Simulation summary

## rhombohedral BaTiO$_3$
DFT (PBE) results
average volume per atom: 13.4 Å³ per atom
experimental value: volume 12.84 Å³/atom (diffraction)

## Na-Sn compound NaSn [P4/mmm]
DFT (PBEsol) results
average volume per atom: 25.3 Å³ per atom
experimental value: NaSn (I41/acd): volume 29.73 Å³/atom (diffraction)

## Be2TeSe [P-4m2]
DFT-LDA results
average volume per atom: 18.9 Å³ per atom

## Al [Fm$\bar{3}$m], +1% [110] uniaxial strain
MEAM (force field) results
average volume per atom: 16.6 Å³ per atom
experimental value: unstrained Al (Fm-3m): volume 16.41 Å³/atom (diffraction)

## B2 RuGa [Pm$\bar{3}$m]
DFT-LDA results
average volume per atom: 13.1 Å³ per atom
experimental value: volume 13.64 Å³/atom (diffraction)

## Ta₂WCN₂ [P3m1, no. 156]
DFT (PBEsol) results
average volume per atom: 10.6 Å³ per atom

## B1 HfN, biaxially strained by -2.4% in the (110) plane
DFT (PBEsol) results
average volume per atom: 11.1 Å³ per atom
experimental value: unstrained HfN (Fm-3m): volume 11.53 Å³/atom (diffraction)

## lanthanum ruthenium silicide LaRu$_2$Si$_2$ [I4/mmm]
PW91 results
average volume per atom: 18.0 Å³ per atom

## B2 ZrRu [Pm-3m]
RPBE results
average volume per atom: 17.8 Å³ per atom
experimental value: volume 17.16 Å³/atom (diffraction)

## Zn$_2$SO [P$\bar{4}$m2]
r2SCAN meta-GGA results
average volume per atom: 15.3 Å³ per atom

## titanium zirconium nitride TiZr$_2$N$_3$ [P$\bar{3}$m1]
r2SCAN meta-GGA results
average volume per atom: 11.2 Å³ per atom

## ordered Si$_{0.5}$Ge$_{0.5}$ [Pmma], biaxially strained by -0.5% in the (001) plane
GFN1-xTB (tight binding) results
average volume per atom: 23.0 Å³ per atom